Task: estimate the AM05 result for cubic tungstia (+0.5% (001) biaxial strain).
Answer: volume 13.9 Å³/atom
In experiments on unstrained WO3 (P21/c), the volume is 13.24 Å³/atom (diffraction).

Q: What does PBEsol give for InGa2N3 (space group Cm) (+1.5% (001) biaxial strain)?
A: The hole mass (harmonic mean over directions) is 0.266 m_e, the energy relative to the unstrained cell is 5.713 meV/atom and the mean in-plane stress, positive in tension is 4.826 GPa.

Q: What does LDA give for Hf4Ti3N7 (space group C2/m) (-2% uniaxial strain along [010])?
A: The density of states within about 0.4 eV of the Fermi level is 0.358 states/eV per atom.

Q: What does LDA give for zincblende cadmium(II) telluride (space group F-43m)?
A: The bulk modulus is 46 GPa.
Experiment gives it a bulk modulus of 42 GPa (cubic ZnS type, mean cation polyhedral modulus, equals crystal's by symmetry).

Q: What does rSCAN give for ZrO2 (space group P42/nmc) (remark: doubtful: it includes the strain energy of another functional's geometry)?
A: The formation energy is -3.76 eV/atom.
Measurements on ZrO2 (phase not stated) find a formation enthalpy of -1090 kJ/mol, or -3.78 eV/atom (298 K).

Task: estimate the HSE03 result for iron metagermanate (FeGeO3) (space group C2/c) (-1.5% (001) biaxial strain).
Answer: net magnetic moment 0.80 μB/atom

Task: estimate the PBEsol result for aluminium nitride (AlN) (space group P63/mmc) (remark: without LO-TO splitting).
Answer: highest zone-center phonon frequency 785 cm-1
Experiment gives AlN (F-43m) a highest zone-centre phonon of 646 cm⁻¹ (film, infrared spectroscopic ellipsometry).

Task: estimate the HSE06@PBE result for barium indium oxide (Ba2In2O5) (space group Pmm2).
Answer: calculated smallest direct gap 2.942 eV
When Ba2In2O5 (Ima2) is measured, the optical gap is 2.94 eV (at an unstated temperature, by diffuse reflectance spectroscopy, on a polycrystal).